Q: What does r2SCAN give for tetragonal MgLaAlO4 in I4mm, tetragonal?
A: The density is 5.027 g/cm³, the mean distance to the nearest neighbour is 1.876 Å, the lattice constant a is 3.822 Å, the lattice constant c is 11.50 Å and the mean distance from the Al site to its first shell of neighbours is 1.805 Å.

Q: What does PBEsol give for Hf4Co7Ge6 in Im-3m (-2.4% biaxial strain in the (110) plane)?
A: The density is 11.53 g/cm³, the mean distance to the nearest neighbour is 2.436 Å, the shortest distance from Co to its first shell of neighbours is 2.348 Å, the longest distance from Co to its first shell of neighbours is 2.445 Å and the strain normal to the (110) plane is 1.662 %.

Task: estimate the PBEsol result for Sr2ZrHfO6 in P4mm.
Answer: density 6.426 g/cm³, mean distance to the nearest neighbour 2.170 Å, lattice constant a 4.106 Å, lattice constant c 8.292 Å and shortest distance from Zr to another atom 2.028 Å

Q: What does PBE give for monoclinic NaHgAsS3 in Cc, monoclinic?
A: The density is 4.394 g/cm³, the mean distance to the nearest neighbour is 2.409 Å, the lattice constant a is 6.939 Å, the lattice constant b is 11.78 Å, the lattice constant c is 7.932 Å and the mean distance from the Na site to its 4 nearest neighbours is 2.877 Å.

Q: What does PBEsol give for rhombohedral HfTa2NbC4 in R3m, rhombohedral?
A: The density is 12.57 g/cm³, the mean distance to the nearest neighbour is 2.231 Å, the lattice constant a is 3.167 Å, the lattice constant c is 31.08 Å and the mean distance from the Nb site to its 6 nearest neighbours is 2.235 Å.

Task: estimate the PBE+D3(BJ) result for hexagonal BiVTe4 in P-6m2, hexagonal.
Answer: density 7.894 g/cm³, mean distance to the nearest neighbour 2.923 Å, lattice constant a 3.626 Å, lattice constant c 14.23 Å and mean distance from the V site to its 6 nearest neighbours 2.702 Å

In the lab, Pb3MgNb2O9 (Pm-3m) shows a density of 7.8 g/cm³ (296 K, unpoled).
Task: estimate the PBE result for trigonal Pb3MgNb2O9 in P-3m1, trigonal.
Answer: density 7.991 g/cm³, mean distance to the nearest neighbour 2.131 Å, lattice constant a 5.751 Å, lattice constant c 7.078 Å and mean distance from the Pb site to its 12 nearest neighbours 2.883 Å

Task: estimate the PBEsol result for tetragonal MnPtNi6 in P4/mmm, tetragonal.
Answer: density 11.12 g/cm³, mean distance to the nearest neighbour 2.485 Å, lattice constant a 3.554 Å, lattice constant c 7.119 Å and mean distance from the Mn site to its 12 nearest neighbours 2.489 Å

Q: What does PBEsol give for tetragonal KCaBi in P4/nmm, tetragonal?
A: The density is 4.014 g/cm³, the mean distance to the nearest neighbour is 3.317 Å, the lattice constant a is 5.339 Å, the lattice constant c is 8.364 Å and the mean distance from the Ca site to its 4 nearest neighbours is 3.193 Å.

Q: What does PBE give for tetragonal Cu2CdSnO4 in P4mm, tetragonal?
A: The density is 5.635 g/cm³, the mean distance to the nearest neighbour is 2.038 Å, the lattice constant a is 3.884 Å, the lattice constant c is 8.248 Å and the mean distance from the Cu site to its 4 nearest neighbours is 1.975 Å.

Q: What does r2SCAN give for orthorhombic Ba2NbPbO6 in Amm2, orthorhombic?
A: The density is 6.838 g/cm³, the mean distance to the nearest neighbour is 2.137 Å, the lattice constant a is 8.431 Å, the lattice constant b is 6.165 Å, the lattice constant c is 6.268 Å and the mean distance from the Nb site to its 4 nearest neighbours is 1.885 Å.

Task: estimate the PBE result for cubic AgCuAuSn in F-43m, cubic.
Answer: density 11.14 g/cm³, mean distance to the nearest neighbour 2.868 Å, lattice constant a 6.623 Å and mean distance from the Au site to its 8 nearest neighbours 2.868 Å

Task: estimate the PBEsol result for tetragonal LiLaSn2O6 in I-42m, tetragonal.
Answer: density 6.301 g/cm³, mean distance to the nearest neighbour 2.128 Å, lattice constant a 5.572 Å, lattice constant c 8.135 Å and mean distance from the Li site to its 8 nearest neighbours 2.630 Å

In the lab, GdRu2Ge2 (I4/mmm) shows a = 4.232, c = 9.88 Å (single crystal, 300 K, single-crystal X-ray diffraction).
Task: estimate the PBEsol result for tetragonal GdRu2Ge2 in I4/mmm, tetragonal.
Answer: density 9.592 g/cm³, mean distance to the nearest neighbour 2.581 Å, lattice constant a 4.212 Å, lattice constant c 9.848 Å and mean distance from the Ge site to its 5 nearest neighbours 2.444 Å

Q: What does PBE give for Ta2V3CN4 in P3m1?
A: The density is 9.938 g/cm³, the mean distance to the nearest neighbour is 2.118 Å, the lattice constant a is 2.862 Å, the lattice constant c is 13.73 Å and the mean distance from the V site to its 6 nearest neighbours is 2.106 Å.

Measurements on unstrained ScN (cubic, Fm-3m) find a density of 4.21 g/cm³ (theoretical density).
Task: estimate the PBEsol result for rocksalt ScN (+0.5% strain applied along the [001] axis).
Answer: density 4.364 g/cm³, mean distance to the nearest neighbour 2.234 Å, shortest distance from Sc to its first shell of neighbours 2.234 Å, longest distance from Sc to its first shell of neighbours 2.247 Å and mean transverse strain -0.099 %

When unstrained GaAs (zincblende, F-43m) is measured, the density is 5.316 g/cm³ (300 K).
Q: What does PBEsol give for GaAs (biaxial ε_∥ = +2%, (110) plane)?
A: The density is 5.141 g/cm³, the mean distance to the nearest neighbour is 2.464 Å, the shortest distance from As to its first shell of neighbours is 2.464 Å, the longest distance from As to its first shell of neighbours is 2.488 Å and the strain normal to the (110) plane is -0.985 %.

Task: estimate the PBEsol result for trigonal Mg3STe2 in P-3m1, trigonal.
Answer: density 4.363 g/cm³, mean distance to the nearest neighbour 2.808 Å, lattice constant a 4.013 Å, lattice constant c 9.828 Å and mean distance from the Mg site to its 6 nearest neighbours 2.840 Å

Q: What does PBE give for tetragonal La2ScGaO6 in P4/mmm, tetragonal?
A: The density is 6.363 g/cm³, the mean distance to the nearest neighbour is 2.137 Å, the lattice constant a is 5.625 Å, the lattice constant c is 4.030 Å and the mean distance from the Ga site to its 6 nearest neighbours is 1.965 Å.

Task: estimate the PBE result for monoclinic Cu3BrI2 in Cc, monoclinic.
Answer: density 5.468 g/cm³, mean distance to the nearest neighbour 2.552 Å, lattice constant a 7.309 Å, lattice constant b 12.64 Å, lattice constant c 7.316 Å and β of the conventional cell 109.6 °

Task: estimate the r2SCAN result for rhombohedral NbMo in R-3m, rhombohedral.
Answer: density 9.118 g/cm³, mean distance to the nearest neighbour 2.731 Å, lattice constant a 3.104 Å, lattice constant c 12.36 Å and shortest distance from Mo to another atom 2.731 Å

Q: What does PBEsol give for monoclinic HfZr2O6 in C2, monoclinic?
A: The density is 3.393 g/cm³, the mean distance to the nearest neighbour is 1.946 Å, the lattice constant a is 10.67 Å, the lattice constant b is 6.192 Å, the lattice constant c is 6.772 Å and the β of the conventional cell is 90.00 °.

Task: estimate the PBEsol result for tetragonal Co2NF in P-4m2, tetragonal.
Answer: density 6.268 g/cm³, mean distance to the nearest neighbour 1.837 Å, lattice constant a 2.731 Å, lattice constant c 5.358 Å and mean distance from the F site to its 4 nearest neighbours 2.088 Å

Q: What does PBE give for GeSiC2 in R3m?
A: The density is 4.567 g/cm³, the mean distance to the nearest neighbour is 1.915 Å, the lattice constant a is 3.176 Å, the lattice constant c is 15.57 Å and the mean distance from the Ge site to its 4 nearest neighbours is 1.973 Å.

Task: estimate the PBE+D3(BJ) result for hexagonal WVS2Te2 in P-6m2, hexagonal.
Answer: density 7.613 g/cm³, mean distance to the nearest neighbour 2.547 Å, lattice constant a 3.268 Å, lattice constant c 13.07 Å and mean distance from the V site to its 6 nearest neighbours 2.660 Å

Task: estimate the PBE result for trigonal Na2TeO in P31m, trigonal.
Answer: density 3.266 g/cm³, mean distance to the nearest neighbour 2.170 Å, lattice constant a 8.043 Å, lattice constant c 5.162 Å and mean distance from the Te site to its first shell of neighbours 2.022 Å

Task: estimate the r2SCAN result for orthorhombic PbZnSSe in Pmm2, orthorhombic.
Answer: density 5.638 g/cm³, mean distance to the nearest neighbour 2.522 Å, lattice constant a 4.065 Å, lattice constant b 4.262 Å, lattice constant c 6.521 Å and mean distance from the Zn site to its 4 nearest neighbours 2.435 Å

Q: What does PBE give for IrNiSi in F-43m?
A: The density is 10.84 g/cm³, the mean distance to the nearest neighbour is 2.403 Å, the lattice constant a is 5.550 Å and the mean distance from the Ir site to its 4 nearest neighbours is 2.403 Å.

Q: What does PBE give for CSi4 in C2/m?
A: The density is 2.855 g/cm³, the mean distance to the nearest neighbour is 2.137 Å, the lattice constant a is 7.079 Å, the lattice constant b is 2.531 Å, the lattice constant c is 16.38 Å and the β of the conventional cell is 99.63 °.

Q: What does PBEsol give for IrCuSbAs in P3m1?
A: The density is 10.49 g/cm³, the mean distance to the nearest neighbour is 2.559 Å, the lattice constant a is 3.989 Å, the lattice constant c is 5.197 Å and the mean distance from the Ir site to its 8 nearest neighbours is 2.602 Å.

Task: estimate the PBE result for Hg3SSeTe in P3m1.
Answer: density 7.391 g/cm³, mean distance to the nearest neighbour 2.684 Å, lattice constant a 4.461 Å, lattice constant c 10.96 Å and mean distance from the Hg site to its 4 nearest neighbours 2.738 Å

In the lab, YZn (Pm-3m) shows a = 3.56 Å (diffraction).
Task: estimate the PBEsol result for B2 YZn.
Answer: density 5.867 g/cm³, mean distance to the nearest neighbour 3.050 Å, lattice constant a 3.521 Å and mean distance from the Zn site to its 8 nearest neighbours 3.050 Å